Na2LiGaAs2 (Cmce): theory against experiment

Volume
- calculated, DFT-HSE06: 20.7 Å³/atom
- calculated, MACE-MPA-0 (machine-learned potential): 21.3 Å³/atom
- calculated, MACE-MPA-0+D3(BJ) (machine-learned potential): 20.05 Å³/atom
- calculated, DFT-PBE: 21.32 Å³/atom
- calculated, DFT-r2SCAN: 20.54 Å³/atom
- experiment: 20.82 Å³/atom (diffraction)